Calculated properties

| Crystal | Space group | Theory | V/N [Å3/atom] | experiment |
|---|---|---|---|---|
| Ag2BeO4Si | Pc | r2SCAN | 11 | - |
| Cs2In2SiSe6 | I4/mcm | r2SCAN+rVV10 | 34 | - |
| InNbO3 | P4mm | r2SCAN+rVV10 | 15 | - |
| Al3As6RbSn2 | I-4m2 | r2SCAN+rVV10 | 26 | - |
| CuH5LaNa | Ama2 | r2SCAN+rVV10 | 12 | - |
| F2O2Sr3 | R-3m | r2SCAN | 17 | - |
| C5Ca2MgMn2N10 | C2/m | r2SCANh | 12 | - |
| BNaO4Si | Cc | r2SCAN | 10 | BNaO4Si (P63): volume 10.25 Å³/atom (diffraction) |
| BaCeO3 | Pnma | r2SCAN | 17 | volume 17.11 Å³/atom (diffraction) |
| Pr8RhV4O20(AsO4)3 | I-42m | r2SCAN | 15 | - |
| BaMn2AsN | Cmcm | r2SCAN | 19 | - |
| AlIrRuTi | F-43m | r2SCAN | 14 | - |
| Ge4In2Ir4Sr | I-42m | HSE06 | 19 | - |
| Be6NaO36Sc4Si12 | P6/m | r2SCAN | 12 | - |
| Ba7O32Ru8 | P1 | r2SCAN | 18 | - |
| Pt2TiZn | P4/mmm | r2SCAN | 15 | - |